DFT results

Task: estimate the r²SCAN result for Al₂Si₂O₇ (space group C2/c).
Answer: bulk modulus B0 146 GPa

Task: estimate the HSE result for ordered In₀.₇₅Ga₀.₂₅N (space group Cm).
Answer: average volume per atom 14.4 Å³/atom

Task: estimate the r²SCAN result for Mn₃Ti₂Ge (space group P6₃/mmc) (remark: the magnetic order is undecided).
Answer: maximum atomic magnetic moment μ_max 2.62 μB, μ_0M_s 0.14 T and abs((N_↑ − N_↓)/(N_↑ + N_↓)) at EF 29 %

Q: What does r²SCAN+U+rVV10 give for VNbCl₆ (space group P2/m)?
A: The ρ_calc is 3.16 g/cm³ and the energy relative to competing phases is 38 meV per atom.

Q: What does r²SCAN+rVV10, under hydrostatic pressure give for Pb₃AsI₃ (space group P2₁/m)?
A: The hydrostatic bulk modulus is 23 GPa.

Task: estimate the r²SCAN+rVV10 result for ordered In₀.₇₅Al₀.₂₅P (space group I4̄2m).
Answer: ρ_calc 4.27 g/cm³, energy relative to competing phases 2 meV per atom and atomisation energy per atom 3.68 eV/atom

Task: estimate the r²SCAN result for M23C6-type Cr₂₁Mo₂C₆ (spin-unpolarized).
Answer: bulk modulus B0 316 GPa

Task: estimate the GGA-PBEsol result for Ga₃Co₂Ti₃ (space group P6₃/mcm).
Answer: average volume per atom 13.8 Å³/atom

Q: What does r²SCAN give for the (001) face of Ga₂Cu₁₃ (space group C2/m)?
A: The work function Φ is 4.52 eV.

Q: What does r²SCAN+rVV10 give for norbergite (Mg₃SiO₄F₂)?
A: The average volume per atom is 10.4 Å³/atom.
In the lab, it shows a volume of 10.38 Å³/atom (296 K, diffraction).

Task: estimate the r²SCAN result for Zn₄Pt₂Y (space group P4₂/mnm).
Answer: formation enthalpy -0.72 eV/atom

Q: What does r²SCAN give for L12 NiPt3 (space group Pm-3m)?
A: The magnetic moment per atom is 0.00 μB/atom.